Calculated properties

Task: estimate the OFR2 result for HfAg2 (P4/nmm) (remark: doubtful).
Answer: DOS near E$_{F}$ (about ±0.2 eV) 0.274 states/eV per atom

Task: estimate the r²SCAN+D3(BJ)-ATM result for ZrCdK$_{2}$O$_{4}$ (I$\bar{4}$).
Answer: average electron effective mass 0.59 m0

Q: What does DFT-PBEsol give for CuGa3P2S2 (P-4m2)?
A: The average electron effective mass is 0.12 m0.

Q: What does DFT-r2SCAN give for NbIr3 (Pm-3m)?
A: The atomic volume is 14.8 Å³/atom.
As measured, it has a volume of 14.72 Å³/atom (diffraction).

Task: estimate the DFT-PBEsol result for Zn$_{2}$CaO$_{3}$ (P6$_{3}$mc).
Answer: atomic volume 13.4 Å³/atom

Q: What does LAK give for Ta2VN3 (P-62c) (on the lattice of Ta2NbN3)?
A: The calculated energy band gap is 0.00 eV.

Task: estimate the r²SCAN+D3(BJ) result for Cu$_{2}$SiO$_{3}$ (Cmc2$_{1}$) (+1.6% biaxial strain in the (100) plane).
Answer: elastic strain energy 6.854 meV atom⁻¹ and ⟨σ$_{∥}$⟩ (tension positive) 5.536 GPa

Task: estimate the DFT-PBEsol result for AgAuRhY (Pmmm).
Answer: longitudinal sound velocity v$_{l}$ (polycrystalline) 4.247 km s⁻¹, polycrystalline shear wave velocity 2.170 km s⁻¹ and Debye temperature from elastic constants 278.3 K

Task: estimate the DFT-PBEsol result for BeHgGe2P4 (I-4) (remark: doubtful).
Answer: average electron effective mass 0.27 m0

Task: estimate the DFT-HSE06 result for Rh$_{2}$NiTi$_{3}$ (P4/mmm).
Answer: atomic volume 14.2 Å³/atom

Task: estimate the AM05 result for HfY$_{2}$P$_{3}$ (P$\bar{3}$m1).
Answer: E$_{f}$ -1.54 eV/atom

Task: estimate the DFT-HSE06 result for cesium metaniobate (R3m) (on the lattice of TlNbO3) (remark: without LO-TO splitting).
Answer: highest-frequency Γ mode without LO–TO splitting 648 1/cm

Task: estimate the DFT-HSE06 result for BaYCuSe3 (Cmcm).
Answer: softest optical mode frequency at q = 0 (negative if unstable) 48.41 1/cm

Task: estimate the DFT-r2SCAN result for ZnAg$_{2}$GeS$_{4}$ (I$\bar{4}$2m).
Answer: softest optical mode frequency at q = 0 (negative if unstable) 46.64 1/cm

Q: What does DFT-HSE06 give for In$_{4}$NAs$_{2}$P (P3m1)?
A: The E$_{f}$ is -0.06 eV/atom.

Q: What does DFT-HSE06 give for Rh$_{6}$MoW (P$\bar{6}$m2) (remark: doubtful: it includes the strain energy of another functional's geometry)?
A: The E$_{f}$ is -0.33 eV/atom.

Q: What does SOGGA give for Cs₂K₂ZnBi₂ (R3̄m)?
A: The softest optical mode frequency at q = 0 (negative if unstable) is 19.49 1/cm.

Q: What does r²SCAN+SOC give for MoTi$_{2}$Ge$_{2}$ (C2/m)?
A: The atomic volume is 16.3 Å³/atom.

Task: estimate the DFT-HSE06 result for HgRbTlTe (F$\bar{4}$3m).
Answer: calculated direct gap E$_{g}$,dir 1.811 eV and median energy of optical excitations 3.278 eV

Q: What does DFT-HSE06 give for ZnMg$_{2}$BeSeTe$_{3}$ (Amm2)?
A: The polycrystalline shear wave velocity is 2.184 km s⁻¹ and the Debye temperature from elastic constants is 239.9 K.

Q: What does DFT-r2SCAN give for VCu$_{2}$LiSe$_{2}$S$_{2}$ (P2)?
A: The ω$_{max}$(Γ) of the simulation cell is 467.0 1/cm and the mixing enthalpy with respect to P$\bar{4}$2m LiCu$_{2}$VSe$_{4}$ and P$\bar{4}$2m LiCu$_{2}$VS$_{4}$ is -2.772 meV atom⁻¹.

Task: estimate the DFT-HSE06 result for BaSF (C2/m).
Answer: E$_{f}$ -2.82 eV/atom

Task: estimate the DFT (LDA) result for Mo$_{3}$WS$_{8}$ (P$\bar{6}$m2).
Answer: E$_{f}$ -1.14 eV/atom

Task: estimate the SCAN+rVV10 result for Y2CoZnC (P4/mmm).
Answer: calculated energy band gap 0.00 eV